| Formula | Space group | Case | Functional | Remark | Result | lab value |
|---|---|---|---|---|---|---|
| tetragonal TiCo2Sn | P4/mmm, #123 | +1% (001) biaxial strain | r²SCAN | - | average volume per atom 14.4 Å³ per atom | unstrained TiCo2Sn (Fm-3m): volume = 13.96 Å³/atom (diffraction) |
| hexagonal ordered Si0.5Ge0.5 | P-6m2, #187 | +1.5% (10-10) biaxial strain | r²SCAN | - | average volume per atom 21.8 Å³ per atom | - |
| hexagonal lanthanum(III) fluoride | P63/mmc, #194 | uniaxial [0001] strain of -2% | QSGW | - | calculated direct band gap 12.77 eV; optical transition energy (median) 18.43 eV | unstrained LaF3 (P-3c1): band gap = 9.7 eV |
| rhombohedral Pb3SnHgS5 | R3m, #160 | - | GW (G0W0@r2SCAN) | - | calculated bandgap 0.75 eV | - |
| USbS | P4/nmm | - | DFT-LDA | - | formation energy per atom -0.89 eV atom⁻¹ | - |
| A15 columbium | - | - | r²SCAN | - | average volume per atom 18.5 Å³ per atom | Nb (Im-3m): volume = 18.56 Å³/atom (diffraction) |
| orthorhombic Ba2BiTaO6 | Pmm2, #25 | uniaxial [010] strain of -2% | GGA-PBEsol | doubtful: the result may have an error that comes from the set-up or the analysis | electron effective mass m* 1.26 m_0 | - |
| monoclinic MnPdSb4 | P2/m, #10 | ↑↑ spin arrangement | HSE | - | net spin moment 0.42 μ_B/atom | - |
| tetragonal CoPt2 | I4/mmm, #139 | - | GGA-PBEsol | - | mean density of states in a window of roughly ±0.2 eV centred on EF 0.915 states/eV per atom; average Fermi velocity 4.428 10⁵ m/s; spin polarization P close to the Fermi level -45.71 %; highest spin moment of any atom 1.935 Bohr magnetons | - |
| orthorhombic ordered Mg0.25Zn0.75S0.25Te0.75 | Amm2, #38 | uniaxial [100] strain of -2% | AM05 | - | calculated direct band gap 0.391 eV | - |
| orthorhombic perfluoromethane | Fdd2, #43 | - | DFT-LDA | - | calculated direct band gap 9.169 eV | - |
| TiSn2NbSe8 | P3m1 | - | r2SCAN+D3(BJ) | - | average volume per atom 24.2 Å³ per atom | - |
| Ti4TaGe5 | P4/mmm | - | r²SCAN | - | mean density of states in a window of roughly ±0.2 eV centred on EF 0.581 states/eV per atom | - |
| orthorhombic YCuO3 | Pbcm, #57 | - | MACE-MPA-0 (machine-learned potential) | - | formation energy per atom -2.20 eV atom⁻¹ | - |
| SnSSe | R3m | on the lattice of WSSe | optB86b-vdW | - | mean density of states in a window of roughly ±0.2 eV centred on EF 0.458 states/eV per atom | - |
| CuN2 | R-3m | - | r2SCAN+D3(BJ) | - | min. optical phonon freq. at Γ (imag. as negative) 341.9 cm⁻¹ | - |